Computed values

Compound & Space group & System & Theory & Remark & Theoretical direct band gap [eV] & experimental value \\
\hline
Cs₂LiLaCl₆ & P4/mmm & biaxially strained by -3% in the (001) plane, cell otherwise fixed & r2SCAN0 & - & 5.975 & - \\
NaNCO & R3m & - & GLLB-SC & - & 8.364 & - \\
HfS2 & P42/mnm & - & WC & - & 0.283 & - \\
MgZn₃O₄ & P3m1 & uniaxial strain ∥ [0001]: +2% & HSE06@PBE & - & 2.930 & Mg0.25Zn0.75O (alloy, wurtzite, P63mc): band gap = 3.8 eV (film, 300 K, optical absorption) \\
YTaO₄ & P-4m2 & under 12 GPa & GW (G0W0@PBE) & - & 4.146 & YTaO4 (C2/c) at ambient pressure: band gap = 5.0 eV (transmittance) \\
In₂CrO₆ & P-31m & uniaxial strain ∥ [0001]: +3% & PBEsol0 & - & 2.312 & - \\
Ga3AlN4 & Cm & +2% biaxial strain in the (001) plane, other dimensions held & HSE06@PBE & - & 3.088 & Ga3AlN4 (alloy, P63mc): band gap = 3.95 eV (film, 106 nm, 300 K, spectroscopic ellipsometry) \\
AuCuI₂ & R3m & under 1.5 GPa & WC & doubtful: the gap is so narrow that the bands may be crossed or inverted & 0.038 & - \\